Computed values

Within DFT (PBE), YTaAg2Cu8 [R3m] is found to have a volume of 14.5 Å³ per atom. Within GFN1-xTB (tight binding), trigonal Si2CGe [P3m1] is found to have a volume of 16.6 Å³ per atom. Within MACE-MPA-0 (machine-learned potential), Ge7Si [P3m1] (+1% biaxial strain in the (0001) plane) is found to have a volume of 23.4 Å³ per atom. rhombohedral PbSnSe3 [R3m] was studied in DFT-LDA, where its volume equals 25.3 Å³ per atom. Within PET-OMat-S (machine-learned potential), Pb4SSeTe2 [Fmmm] is found to have a volume of 31.9 Å³ per atom. Within DFT (PBE), cubic KOs2S6 [Fd-3m] (P = 4 GPa) is found to have a volume of 22.2 Å³ per atom. Within DFT (PBE), HfO2 [Pca21] is found to have a volume of 11.3 Å³ per atom. In the lab, HfO2 (P21/c) shows a volume of 11.53 Å³/atom (diffraction). CoPtGe2 [P21] was studied in DFT (PBEsol), where its volume equals 14.3 Å³ per atom. Within DFT (PBE), monoclinic In3Cu5O4 [C2/m] (P = 10 GPa) is found to have a volume of 13.9 Å³ per atom. Within DFT (PBEsol), Sr3HfTiO7 [I4mm] (+2.4% uniaxial strain along [100]) is found to have a volume of 13.9 Å³ per atom. beta-LiAl [Fd-3m] was studied in WC, where its volume equals 16.0 Å³ per atom. Within PET-OMat-S (machine-learned potential), K2PdF4 [I4/mmm] (-2% biaxial strain in the (001) plane) is found to have a volume of 17.3 Å³ per atom.